Simulation summary

orthorhombic BaNi₃Co₂O₁₀ (#63)
functional: r²SCAN+U+rVV10
theoretical density: 4.73 g/cc
formation energy ΔEcp relative to the most competing phases: 48 meV atom⁻¹

monoclinic Gd₂W₄O₁₅ (#14)
functional: r2SCAN
remark: the magnetic order is undecided
magnetization M: 0.00 μ_B/atom

tetragonal Sr₁₀Ca₂Ga₄Al₁₀O₃₂Te (#82)
functional: r2SCAN
bulk modulus B: 94 GPa

orthorhombic lithium permanganate (#63)
functional: HSE06
computed bandgap: 2.64 eV

calcite CaCO3 (R-3c)
functional: r2SCAN
magnetization M: 0.00 μ_B/atom

tetragonal Ca₃Hf₇C₅O₃N₂ (#123)
functional: r2SCAN
mean atomic volume: 12.6 Å^3/atom

Al2Cr2O9 (P-3m1)
functional: r²SCAN+rVV10
heat of formation: -2.25 eV/atom

rhombohedral LiNdS₂ (#166)
functional: DD-RSH-CAM
remark: 4f levels left out
computed bandgap: 3.01 eV

orthorhombic Ta₃Re (#71)
functional: r2SCAN
theoretical density: 17.79 g/cc
formation energy ΔEcp relative to the most competing phases: 16 meV atom⁻¹
cohesive energy per atom: 8.15 eV/atom
DOS(EF): 0.65 per eV per atom

cubic Li₂IrGe (#216)
functional: PBEsol
mean atomic volume: 12.8 Å^3/atom

rhombohedral CsAgTe(213̄1) surface (#148)
functional: r²SCAN+rVV10
remark: perhaps lowered by a distortion
E_surf: 0.27 J m-2

rhombohedral Al₃MoO₆ (#146)
functional: r²SCAN+U
magnetization M: 0.00 μ_B/atom

tetragonal Fe₅GaB₂ (#140)
functional: r2SCAN
mean atomic volume: 10.3 Å^3/atom

triclinic SrBi₇V₈O₃₂ (#1)
functional: HSE06
computed bandgap: 1.17 eV

monoclinic Tl₆Cd₂Br₃Cl₇ (#6)
functional: r²SCAN+rVV10
magnetization M: 0.00 μ_B/atom

hexagonal Ni₄Cu₇Zn (#173)
functional: r2SCAN
remark: the magnetic order is undecided
maximum local magnetic moment: 0.42 μ_B
magnetic polarization J: 0.10 T
magnitude of the spin polarization at the Fermi level: 23 %
energy of the lowest non-ferromagnetic order relative to the ferromagnetic state: 1 meV per magnetic atom

hexagonal Hf₂ZrNbWC₅ (#186), dilute Cu impurity
functional: r2SCAN
enthalpy of dissolution per Cu atom: 2.98 eV
enthalpy of solution of Cu at saturation: 2.98 eV
relaxation volume of the Cu solute: 10.1 Å^3
solution enthalpy difference (at saturation minus from the element): 0.00 eV

LaPdSe (P63/mmc)
functional: PBEsol
computed bandgap: 0.00 eV

Ti2Mo2MnAlSi2 (I4/m)
functional: r2SCAN
maximum local magnetic moment: 2.89 μ_B
magnetic polarization J: 0.00 T
magnitude of the spin polarization at the Fermi level: 0.00 %
energy of the lowest non-ferromagnetic order relative to the ferromagnetic state: -27 meV per magnetic atom

orthorhombic zinc hydroxyfluoride (#62)
functional: r²SCAN+rVV10
mean atomic volume: 9.2 Å^3/atom
observed: volume = 9.38 Å³/atom (diffraction)

triclinic PbGd₁₅O₂₄ (#1)
functional: r2SCAN
formation energy ΔEcp relative to the most competing phases: 13 meV atom⁻¹

trigonal ScTiN (#164)
functional: r2SCAN
heat of formation: -1.39 eV/atom

orthorhombic Na₂TiN₂ (#72)
functional: r2SCAN
magnetization M: 0.00 μ_B/atom

orthorhombic RbCuZrTeSe₂ (#63)
functional: r²SCAN+rVV10
mean atomic volume: 27.6 Å^3/atom